formula  symmetry  case  theory  remark  result  experimental value
TiS2  I41/amd  -  DFT-PBEsol  -  lattice parameter a 6.798 Å; unit-cell edge length c 9.606 Å  -
Cr<sub>5</sub>S<sub>8</sub>  C2/m  O<sub>S</sub> defect (site 2 of 3), 1 out of 16  DFT (r2SCAN)  not the ground state  lattice parameter a 11.21 Å; b-axis lattice constant 6.828 Å; unit-cell edge length c 8.013 Å; average distance from the dopant site to its 3 nearest neighbors 1.934 Å; atomic volume change ΔΩ/Ω<sub>0</sub> -1.508 %  -
Y<sub>4</sub>Sc<sub>3</sub>InN<sub>8</sub>  Imm2  La<sub>Y</sub> defect (site 2 of 4), 1 out of 8  DFT (r2SCAN)  -  lattice parameter a 4.787 Å; b-axis lattice constant 4.782 Å; unit-cell edge length c 19.03 Å; average distance from the dopant site to its 6 nearest neighbors 2.468 Å; atomic volume change ΔΩ/Ω<sub>0</sub> 2.537 %  -
paramontroseite vanadium dioxide  Pnma  Cl<sub>O</sub> defect (site 1 of 2), 1 out of 16  DFT (r2SCAN)  -  lattice parameter a 9.666 Å; b-axis lattice constant 2.896 Å; unit-cell edge length c 4.928 Å; average distance from the dopant site to its 3 nearest neighbors 2.359 Å; atomic volume change ΔΩ/Ω<sub>0</sub> 8.764 %  -
Co<sub>3</sub>Pt<sub>4</sub>Ni  I4/mmm  -  DFT (r2SCAN)  -  lattice parameter a 3.807 Å; unit-cell edge length c 14.69 Å; mass density 15.85 g/cm^3; mean NN distance 2.636 Å; separation of the closest pair of atoms 2.634 Å  -
MgCoCrS<sub>4</sub>  Imma  P<sub>S</sub> defect (next to 2 Co, 1 Cr and 1 Mg), 1 out of 16  DFT (r2SCAN)  -  lattice parameter a 7.048 Å; b-axis lattice constant 7.077 Å; unit-cell edge length c 9.980 Å; average distance from the dopant site to its 4 nearest neighbors 2.367 Å; atomic volume change ΔΩ/Ω<sub>0</sub> 0.265 %  -
In<sub>5</sub>GaSe<sub>6</sub>  Cm  -  HSE06+D3  -  lattice parameter a 20.71 Å; b-axis lattice constant 3.978 Å; unit-cell edge length c 8.834 Å; mass density 5.287 g/cm^3; mean NN distance 2.591 Å; β (conventional cell) 105.3 deg  -
VCo<sub>3</sub>  -  slab model of the (0001) surface, ~14 Å thick  DFT-PBEsol  doubtful  lattice parameter a 4.917 Å; mean NN distance 2.399 Å; geometric thickness (center to center of the outermost atoms) 11.92 Å  -
Sr5Bi2O2  P4/mmm  Sc substituting for Sr (12-fold site), 1 in 20  DFT (r2SCAN)  -  lattice parameter a 5.061 Å; unit-cell edge length c 10.09 Å; average distance from the dopant site to its 2 nearest neighbors 2.056 Å; atomic volume change ΔΩ/Ω<sub>0</sub> -0.833 %  -
B2 nickel monoaluminide  -  Ag<sub>Al</sub> defect, 1 out of 16  DFT (r2SCAN)  -  lattice parameter a 2.874 Å; average distance from the dopant site to its 8 nearest neighbors 2.586 Å; atomic volume change ΔΩ/Ω<sub>0</sub> 1.190 %  -
Ti<sub>5</sub>Sn<sub>3</sub>O  P6<sub>3</sub>/mcm  -  DFT (r2SCAN)  -  lattice parameter a 8.005 Å; unit-cell edge length c 5.395 Å  -
YCu6O8Cl  Fm-3m  -  DFT (r2SCAN)  -  lattice parameter a 9.171 Å  a = 9.256 Å (298 K, neutron powder diffraction)
SC16 gallium(III) arsenide  -  Se<sub>As</sub> defect, 1 out of 16  DFT (r2SCAN)  -  lattice parameter a 6.986 Å; average distance from the dopant site to its 4 nearest neighbors 2.594 Å; atomic volume change ΔΩ/Ω<sub>0</sub> 1.008 %  -
TiNbAlC  P-3m1  Hf<sub>Ti</sub> defect, 1 out of 8  DFT (r2SCAN)  -  lattice parameter a 3.092 Å; unit-cell edge length c 13.90 Å; average distance from the dopant site to its 3 nearest neighbors 2.208 Å; atomic volume change ΔΩ/Ω<sub>0</sub> 1.175 %  -
RuPt<sub>2</sub>Al<sub>4</sub>  C2/m  -  DFT (r2SCAN)  -  lattice parameter a 7.295 Å; b-axis lattice constant 4.213 Å; unit-cell edge length c 7.280 Å; mass density 9.434 g/cm^3; mean NN distance 2.539 Å; Ru–neighbour distance averaged over the 14 closest atoms 2.766 Å  -
Mn<sub>4</sub>AlGe  Pmc2<sub>1</sub>  Zn<sub>Al</sub> defect, 1 out of 4  DFT (r2SCAN)  doubtful: the cells may differ in a second way, such as a distortion that only some of them made, so their differences needn't come from the stated change  lattice parameter a 4.203 Å; b-axis lattice constant 8.001 Å; unit-cell edge length c 5.080 Å; atomic volume change ΔΩ/Ω<sub>0</sub> 2.191 %  -
SrP  P-62m  -  DFT (r2SCAN)  -  lattice parameter a 8.077 Å; unit-cell edge length c 6.052 Å  a = 8.04, c = 6.031 Å (diffraction)
Cs<sub>2</sub>HfF<sub>4</sub>Cl<sub>2</sub>  C2/m  Se<sub>Cl</sub> defect, 1 out of 8  hybrid DFT (HSE06)  -  lattice parameter a 13.56 Å; b-axis lattice constant 6.557 Å; unit-cell edge length c 5.532 Å; average distance from the dopant site to its nearest neighbor 2.733 Å; atomic volume change ΔΩ/Ω<sub>0</sub> 2.233 %  -
BaO8Cl2  Fddd  -  DFT (r2SCAN)  -  lattice parameter a 7.278 Å; b-axis lattice constant 11.70 Å; unit-cell edge length c 14.40 Å  a = 7.286, b = 11.688, c = 14.304 Å (298 K, diffraction, on the paper's own axes)
NbW6CN6  P3m1  As substituting for N (site 4 of 6), 16.7% As  DFT (r2SCAN)  -  lattice parameter a 2.916 Å; unit-cell edge length c 20.96 Å; average distance from the dopant site to its 6 nearest neighbors 2.590 Å; atomic volume change ΔΩ/Ω<sub>0</sub> 7.060 %  -
Zn<sub>2</sub>SnGeP<sub>4</sub>  I-4  In<sub>Zn</sub> defect (site 2 of 2), 1 out of 10  DFT (r2SCAN)  -  lattice parameter a 5.581 Å; unit-cell edge length c 11.11 Å; average distance from the dopant site to its 4 nearest neighbors 2.550 Å; atomic volume change ΔΩ/Ω<sub>0</sub> 1.911 %  -
ScBi<sub>2</sub>InO<sub>6</sub>  R3  Cd<sub>Sc</sub> defect, with 14.3% cadmium  DFT (r2SCAN)  -  lattice parameter a 5.813 Å; unit-cell edge length c 14.53 Å; average distance from the dopant site to its 6 nearest neighbors 2.301 Å; atomic volume change ΔΩ/Ω<sub>0</sub> 0.255 %  -
SnGeO<sub>4</sub>  I4<sub>1</sub>md  Sb<sub>Ge</sub> defect, with 25% antimony  DFT (r2SCAN)  -  lattice parameter a 6.593 Å; unit-cell edge length c 6.208 Å; average distance from the dopant site to its 6 nearest neighbors 2.026 Å; atomic volume change ΔΩ/Ω<sub>0</sub> 4.966 %  -
atokite (Pd<sub>3</sub>Sn)  -  Ni<sub>Pd</sub> defect, with 4.17% nickel  DFT (r2SCAN)  -  lattice parameter a 3.992 Å; average distance from the dopant site to its 12 nearest neighbors 2.785 Å; atomic volume change ΔΩ/Ω<sub>0</sub> -0.667 %  -
Nb<sub>4</sub>Pt<sub>5</sub>Sn<sub>5</sub>  P1  Al<sub>Pt</sub> defect (7-fold site), 1 out of 10  DFT (r2SCAN)  -  lattice parameter a 6.284 Å; b-axis lattice constant 7.637 Å; unit-cell edge length c 7.565 Å; average distance from the dopant site to its 7 nearest neighbors 2.726 Å; atomic volume change ΔΩ/Ω<sub>0</sub> 0.750 %  -
Ta<sub>3</sub>Ti<sub>2</sub>V<sub>2</sub>C<sub>7</sub>  R-3m  -  DFT (r2SCAN)  -  lattice parameter a 3.078 Å; unit-cell edge length c 52.41 Å  -
Ca<sub>2</sub>Rh<sub>3</sub>Al  R-3m  In<sub>Al</sub> defect, 1 out of 4  DFT (r2SCAN)  -  lattice parameter a 5.558 Å; unit-cell edge length c 12.18 Å; average distance from the dopant site to its 6 nearest neighbors 2.678 Å; atomic volume change ΔΩ/Ω<sub>0</sub> 2.000 %  -
PtCoO<sub>2</sub> delafossite  -  -  DFT (r2SCAN)  -  lattice parameter a 2.821 Å; unit-cell edge length c 17.80 Å  a = 2.82, c = 17.8 Å (delafossite)
RbCaH2F  P4/mmm  Sb substituting for Ca, 1 in 6  DFT (r2SCAN)  -  lattice parameter a 4.408 Å; unit-cell edge length c 4.634 Å; average distance from the dopant site to its 6 nearest neighbors 2.459 Å; atomic volume change ΔΩ/Ω<sub>0</sub> -0.300 %  -
Sr<sub>3</sub>Ga<sub>2</sub>P<sub>4</sub>  C2/c  Hg<sub>Ga</sub> defect, 1 out of 8  DFT (r2SCAN)  -  lattice parameter a 13.25 Å; b-axis lattice constant 10.29 Å; unit-cell edge length c 6.652 Å; average distance from the dopant site to its 4 nearest neighbors 2.597 Å; atomic volume change ΔΩ/Ω<sub>0</sub> 0.906 %  -
Zr3CoGe2  Pnma  -  DFT (r2SCAN)  -  lattice parameter a 10.71 Å; b-axis lattice constant 3.893 Å; unit-cell edge length c 10.54 Å; mass density 7.218 g/cm^3; mean NN distance 2.525 Å; separation of the closest pair of atoms 2.379 Å  -
Ti<sub>5</sub>Nb  Amm2  -  DFT (r2SCAN)  -  lattice parameter a 4.439 Å; b-axis lattice constant 3.250 Å; unit-cell edge length c 14.48 Å; mass density 5.281 g/cm^3; mean NN distance 2.800 Å; separation of the closest pair of atoms 2.790 Å  -